{"formula": "tetragonal PtAgCu2", "sg": "I4/mmm, No. 139", "xc": "WC", "theoretical bandgap energy [eV]": 0.00}
{"formula": "MgRh2Zn3", "sg": "P21/m", "case": "(010) surface, 8.1 Å film", "xc": "AM05", "theoretical bandgap energy [eV]": 0.00}
{"formula": "AgGa2AsTe2", "sg": "I-4m2", "xc": "HSE06", "theoretical bandgap energy [eV]": 0.66}
{"formula": "Cr2ZrS4", "case": "(001) film, about 11 Å thick (on the ordered crystal's own axes), with O for the outermost S", "xc": "HSE06", "theoretical bandgap energy [eV]": 0.00}
{"formula": "trigonal In2S (indium(I) sulfide)", "sg": "P31m, No. 157", "case": "(10-10) facet, 11.4-Å-thick slab", "xc": "HSE06", "theoretical bandgap energy [eV]": 0.28}
{"formula": "triclinic FrSnTe3", "sg": "P-1, No. 2", "xc": "HSEsol", "theoretical bandgap energy [eV]": 1.47}
{"formula": "hexagonal ScS (scandium monosulfide)", "sg": "P63/mmc, No. 194", "xc": "SCAN+rVV10", "theoretical bandgap energy [eV]": 0.00, "expt.": "ScS (Fm-3m): band gap = 0 eV (metallic, no gap)"}
{"formula": "tetragonal Y4N3", "sg": "I4/mmm, No. 139", "xc": "HSEsol", "theoretical bandgap energy [eV]": 0.00}
{"formula": "orthorhombic Cu2HgGeTe2S2", "sg": "Fmm2, No. 42", "xc": "r2SCAN", "theoretical bandgap energy [eV]": 0.00}
{"formula": "La2Pd6P", "sg": "R-3m", "case": "(0001) surface, 17.0 Å film", "xc": "r2SCAN", "theoretical bandgap energy [eV]": 0.00}
{"formula": "(11-20)-oriented rhombohedral LaRhCuZn surface", "sg": "R3m, No. 160", "case": "4.3-Å-thick slab", "xc": "HSE06", "theoretical bandgap energy [eV]": 0.00}
{"formula": "hexagonal Ti3Co2Au3", "sg": "P-62m, No. 189", "xc": "vdW-DF3-opt2", "theoretical bandgap energy [eV]": 0.00}
{"formula": "Mg2Cd3S5", "sg": "R-3m", "case": "(11-20) surface, 7.5 Å film", "xc": "r²SCAN+D4", "theoretical bandgap energy [eV]": 1.15}
{"formula": "IrNiO4", "case": "(010)-oriented slab, ~12 Å thick ({110} of the parent tetragonal lattice)", "xc": "HSE06", "theoretical bandgap energy [eV]": 0.00}
{"formula": "trigonal Ca2In2S5", "sg": "P-3m1, No. 164", "case": "free-standing 2D crystal, 2 layers thick", "xc": "rSCAN", "theoretical bandgap energy [eV]": 1.17}
{"formula": "(11-20)-oriented rhombohedral ordered Rb2Se0.5Te0.5 surface", "sg": "R-3m, No. 166", "case": "8.7-Å-thick slab", "xc": "PBEsol", "theoretical bandgap energy [eV]": 1.56}